{"formula": "Hf16Sc7SrN16", "sg": "Fmmm", "xc": "r²SCAN", "theoretical band-gap energy [eV]": 0.00}
{"formula": "AlInCu2S4", "sg": "I-4", "xc": "HSE06", "theoretical smallest direct band-gap energy Eg,dir [eV]": 2.08, "theoretical Eg (with SOC) [eV]": 2.06}
{"formula": "AlBaNaH6", "sg": "F-43m", "xc": "r²SCAN", "K0 [GPa]": 32}
{"formula": "CrGaTeO6", "sg": "P4_2nm", "xc": "r2SCAN+rVV10", "modulus of elasticity in shear [GPa]": 116, "modulus of elasticity in tension [GPa]": 298}
{"formula": "wurtzite-kesterite AZTS", "xc": "HSE06", "theoretical smallest direct band-gap energy Eg,dir [eV]": 1.82, "theoretical Eg (with SOC) [eV]": 1.82, "D_calc [g/cm3]": 4.69, "decomposition energy (negative if stable) [meV/atom]": -18, "experiment": "Ag2ZnSnS4 (pirquitasite, I-4): density 4.822 g/cm³ (calculated from X-ray cell, X-ray diffraction)"}
{"formula": "ZnH2C4O4", "sg": "C2/c", "case": "silver on the zinc site (Ag_Zn)", "xc": "the study of a defect (r2SCAN, along one configuration coordinate)", "full width at half-maximum (FWHM) of the defect-related PL band at 300 K [eV]": 0.56, "HR factor of the defect": 9.9}
{"formula": "Sb2SiS4", "sg": "R-3m", "xc": "HSE06+D3", "atomic volume [Å^3/atom]": 21.1}
{"formula": "MnFeGa", "sg": "Pnma", "case": "(103) surface", "xc": "r²SCAN", "work function Φ [eV]": 4.36}
{"formula": "SrTiN2", "sg": "P4/nmm", "case": "start: r²SCAN", "xc": "GW (G₀W₀@r2SCAN)", "theoretical band-gap energy [eV]": 2.06, "experiment": "band gap 1.63 eV (polycrystal, optical absorption edge)"}
{"formula": "Pt2TlS3", "sg": "P-3m1", "case": "(0001)-oriented surface", "xc": "band alignment in G0W0 (on r2SCAN's bands)", "quasiparticle ionisation energy (IE) from G_0W_0 [eV]": 5.37, "EA (G0W0) [eV]": 4.03, "G0W0 driving force for photocatalytic hydrogen evolution at pH 7 [eV]": -0.01, "G0W0 driving force for oxygen evolution at pH 7 [eV]": 0.11, "limiting overpotential available for splitting neutral water at the most stable facet from one-shot GW [eV]": -0.01}
{"formula": "beta-magnesium molybdate", "case": "hydrogen at an interstitial site (H_i)", "xc": "derived from the study of a defect (r2SCAN, against HSE06's band edges), and from the study of self-trapping (r2SCAN, with the carrier's self-interaction removed)", "reaction energy for replacement of a hole by a proton [eV]": -1.41}
{"formula": "Sr8Mg40Ge16B", "sg": "Fmmm", "case": "no spin", "xc": "r²SCAN", "D_calc [g/cm3]": 3.13, "atomization energy per atom [eV/atom]": 2.62, "density of states at the Fermi energy [per eV per atom]": 0.27}
{"formula": "L12 AgPt3", "xc": "r2SCAN+rVV10", "D_calc [g/cm3]": 18.67, "atomization energy per atom [eV/atom]": 5.38, "density of states at the Fermi energy [per eV per atom]": 0.79}
{"formula": "cubic potassium metatantalate", "xc": "HSEsol", "clamped-ion dielectric permittivity ε(∞)": 4.56, "frequency of the lowest-lying optic mode at the zone centre [1/cm]": 55, "frequency of the highest optical mode at the Γ point (LO–TO splitting included) [1/cm]": 827, "experiment": "electronic permittivity 4.592"}
{"formula": "La6As5Te", "sg": "C2/m", "xc": "r2SCAN+rVV10", "total magnetic moment per atom [Bohr magnetons per atom]": 0.00}
{"formula": "CaAl2Si2-type BaCd2As2", "sg": "P-3m1", "xc": "r2SCAN+rVV10", "atomic volume [Å^3/atom]": 27.2}